DFT results

Crystal & Symmetry & System & Theory & Remark & Result & experimental value \\
\hline
vanadium monoselenide (VSe) & P6$_3$/mmc, hexagonal & biaxially strained by -2.4% in the (0001) plane & PBEsol & not the ground state; without LO-TO splitting & highest-frequency Γ mode without LO–TO splitting 259 cm⁻¹ & - \\
In$_2$Ga$_2$PSb$_3$ & P3m1, trigonal & - & HSE06 & - & ΔH$_f$ -0.23 eV per atom & - \\
BaMg$_2$Au & Cmcm, orthorhombic & - & HSE06 & - & computed VBM–CBM gap 0.00 eV & - \\
MgZn3O4 & Cmmm & -0.8% uniaxial strain along [100] & PBE0 & - & computed VBM–CBM gap 3.87 eV & MgZn3O4 (alloy, P63mc): band gap 3.83 eV (film, optical absorption) \\
IrWO$_5$ & I4mm, tetragonal & - & OFR2 & - & ΔH$_f$ -1.17 eV per atom & - \\
Y$_3$RuAu$_2$ & P4/mmm, tetragonal & - & SevenNet-0 (machine-learned potential) & - & bulk elastic modulus 100 GPa & - \\
InAl$_4$SbAs$_4$ & Imm2, orthorhombic & - & r²SCAN+SOC & - & ΔH$_f$ -0.49 eV per atom & - \\
Ba$_4$Ge$_3$O$_{10}$ & I4/mmm, tetragonal & +0.75% uniaxial strain parallel to [110] & PBEsol & without LO-TO splitting & highest-frequency Γ mode without LO–TO splitting 598 cm⁻¹ & - \\
BeZn3S2Se2 & Cmm2 & -0.5% biaxial strain in the (001) plane & DD-PBE0 & - & computed lowest direct bandgap 3.380 eV & - \\
Y$_2$Si$_3$Al$_3$ & Pmmm, orthorhombic & fixed Y$_2$Ga$_3$Al$_3$ cell & HSE06 & - & computed VBM–CBM gap 0.00 eV & - \\
HfTi$_2$SiO$_8$ & Imm2, orthorhombic & - & HSE06 & - & volume per atom 10.2 Å³ per atom & - \\
HfPdAgAl & F-43m & at 20 GPa & PBEsol & - & computed VBM–CBM gap 0.00 eV & - \\
SrCaLaTaO$_6$ & Cm, monoclinic & - & r²SCAN & - & volume per atom 14.7 Å³ per atom & - \\
MgZn$_2$Se$_2$Te & P3m1, trigonal & - & rMS-RPBEl & - & computed VBM–CBM gap 0.86 eV & - \\
HgPb$_3$Se$_3$Te & R3m, rhombohedral & - & mBEEF & - & electron effective mass 0.17 m_0 & - \\
α-magnesium sulfate & - & - & PET-OMAD-S (machine-learned potential) & - & bulk elastic modulus 70 GPa & bulk modulus 64.11 GPa (neutron powder diffraction to 6.4 GPa at room temperature) \\